{"compound": "CsCl-type TcTi", "method": "PBEsol", "remark": "without LO-TO splitting", "top zone-centre optical mode [cm-1]": 274}
{"compound": "AuCu3-type In3Y", "space_group": "Pm-3m, cubic", "system": "under biaxial strain of +1% in the (001) plane", "lab value": "unstrained In3Y (Pm-3m): resistivity 8 μΩ cm (single crystal, 295 K, four-wire resistance)", "method": "PBEsol", "electron-phonon resistivity at 300 K [μΩ-cm]": 13.2}
{"compound": "zinc-blende InP", "system": "uniaxial [001] strain of -1.5%", "lab value": "unstrained InP (F-43m): band gap 1.35 eV (300 K)", "method": "SCAN", "calculated bandgap [eV]": 0.96}
{"compound": "Sc3InN4", "space_group": "I4/mmm", "method": "PBEsol", "mass density [g/cm^3]": 5.489, "⟨dNN⟩ [Å]": 2.230, "cell parameter a [Å]": 4.516, "length of lattice vector c [Å]": 9.069, "mean distance between the indium site and the 6 closest atoms [Å]": 2.290}